According to rev-vdW-DF2, C<sub>2</sub>GePb<sub>3</sub> (space group P6<sub>3</sub>mc, no. 186) has a formation enthalpy of 1.19 eV per atom. According to GFN1-xTB (tight binding), Ge<sub>3</sub>Si<sub>4</sub>Sn<sub>5</sub> (space group P3m1, no. 156) has a lowest zone-center optical phonon frequency (negative if imaginary) of 22.59 cm^-1. At the GGA-PBE level, Al<sub>2</sub>Pt (space group Fm-3m, no. 225) (on the lattice of PtIn2) shows an electronic density of states near the Fermi level (within about 0.2 eV) of 0.473 states/eV per atom and an avg. Fermi velocity v<sub>F</sub> of 9.068 10⁵ m/s. At the r²SCAN level, ClOTi (space group Pmmn, no. 59) (-1.5% biaxial strain in the (001) plane) shows a calculated bandgap of 0.00 eV. As measured, unstrained ClOTi (orthorhombic FeOCl type, Pmmn) has a band gap of 2.0 eV (optical spectroscopy). At the GGA-PBE level, Ge2AlTaO6 (space group P4/mmm) shows a calculated minimum direct band gap of 1.314 eV. At the GGA-PBE level, AlN<sub>4</sub>Sc<sub>3</sub> (space group Cmmm, no. 65) shows a θ<sub>D</sub>^el of 889.6 K. At the SevenNet-0 (machine-learned potential) level, HfMnZr (space group Imma, no. 74) shows a bulk modulus B of 145 GPa. According to LDA, FeSbS2Te2 (space group P-6m2) has an electronic density of states near the Fermi level (within about 0.2 eV) of 0.645 states/eV per atom, a degree of spin polarisation around E<sub>F</sub> of -12.55 % and a largest atomic spin magnetic moment of 1.587 μ_B. At the GGA-PBE level, Ga3AlP2As2 (space group Cm) (+1.5% uniaxial strain along [001], other dimensions held) shows a mean NN distance of 2.423 Å, a smallest first-neighbour distance of aluminum of 2.393 Å and a maximum distance from Al to its first-shell neighbors of 2.503 Å. According to MACE-MPA-0 (machine-learned potential), Ga2NAs (space group P3m1) (+4.5% shear strain between [11-20] and [1-100]) has a strain energy per atom of 3.242 meV per atom and a tangential stress of 1.330 GPa. According to GGA-PBEsol, Sn2GeTe3 (space group P-3m1) (+1% uniaxial strain along [0001]) has an atomic volume of 29.3 Å³/atom. At the HSE06@PBE level, wurtzite GaN (+3% biaxial strain in the (11-20) plane) shows a calculated minimum direct band gap of 2.599 eV. Measurements on unstrained GaN (2H, P63mc) find a band gap of 3.4 eV. At the PW91 level, w-InN (+3% biaxial strain in the (0001) plane) shows a lowest zone-center optical phonon frequency (negative if imaginary) of 87.91 cm^-1. At the GGA-PBE level, MoO<sub>6</sub>W (space group P4/n, no. 85) (+0.5% biaxial strain in the (001) plane) shows an atomic volume of 14.3 Å³/atom. At the TPSS level, CuScSn2O6 (space group Amm2) (remark: doubtful: the gap is so narrow that the bands may be crossed or inverted) shows a calculated minimum direct band gap of 0.180 eV. At the GGA-PBEsol level, cubic O<sub>3</sub>SrTi (at 2 GPa) (remark: doubtful) shows a hole effective mass m<sub>h</sub>* harmonically averaged over directions of 1.106 m_0. According to CHGNet 0.3.0 (machine-learned potential), CrN<sub>5</sub>Ta<sub>2</sub>V<sub>2</sub> (space group P3m1, no. 156) (-0.5% uniaxial strain along [0001]) has an atomic volume of 9.5 Å³/atom. According to rSCAN, B1 MgO (-3% uniaxial strain along [111]) has an average electron effective mass of 0.35 m_0. According to PBE+D3(BJ), GaInN<sub>2</sub> (space group P3m1, no. 156) (+0.5% uniaxial strain along [0001]) has a calculated minimum direct band gap of 0.252 eV. As measured, In0.5Ga0.5N (alloy, wurtzite, P63mc) has a band gap of 1.75 eV (film, 295 K, optical absorption). According to GGA-PBEsol, LiMg<sub>7</sub> (space group P-6m2, no. 187) (+1% biaxial strain in the (0001) plane) has a lowest zone-center optical phonon frequency (negative if imaginary) of 97.60 cm^-1. According to PET-MAD-S 1.6 (machine-learned potential), AlAsGa<sub>2</sub>P<sub>2</sub> (space group Imm2, no. 44) has a formation enthalpy of -0.55 eV per atom. At the GGA-PBEsol level, GaAl (space group R-3m) shows an atomic volume of 16.7 Å³/atom. According to GGA-PBEsol, diamond-cubic Ge has an atomic volume of 23.0 Å³/atom. In the lab, it shows a volume of 22.64 Å³/atom (298 K, diffraction). At the SevenNet-l3i5 (machine-learned potential) level, InLiO (space group P-42m, no. 111) shows a formation enthalpy of -0.98 eV per atom.